IrYH₆ (F-43m, No. 216) by r²SCAN → volume per atom 10.0 Å^3/atom
Re₄W₃Al₄NaO₂₇ (Pc, No. 7) by r²SCAN → volume per atom 13.0 Å^3/atom
Mg₄Ca₃Li₂C₆P₅ (R3m, No. 160) by r²SCAN → volume per atom 17.2 Å^3/atom
PaSr₂P₃ (C2/m, No. 12), non-spin-polarized by r²SCAN+rVV10 → volume per atom 26.6 Å^3/atom
VF₂ (P-3m1, No. 164) by r²SCAN+U+rVV10 → volume per atom 12.2 Å^3/atom [measured: VF2 (P42/mnm): volume = 12.44 Å³/atom (diffraction)]
ordered Ga₀.₇₅Al₀.₂₅Se (P3m1, No. 156) by r²SCAN → volume per atom 25.7 Å^3/atom
BeLi₂F₄ (Cmcm, No. 63) by r²SCAN → volume per atom 9.1 Å^3/atom [measured: BeLi2F4 (R-3): volume = 10.82 Å³/atom (diffraction)]
α-VAgO₃ by r²SCAN+rVV10 → volume per atom 13.9 Å^3/atom [measured: volume = 14.08 Å³/atom (diffraction)]
TaLi₂SbO₆ (R3, No. 146) by r²SCAN → volume per atom 10.4 Å^3/atom
ZnRuO4 (P2/c) by r²SCAN → volume per atom 10.6 Å^3/atom
BS (P-3m1, No. 164) by HSE06+D3 → volume per atom 13.3 Å^3/atom
Be₅CdSe₆ (P-4m2, No. 115) by HSE → volume per atom 18.7 Å^3/atom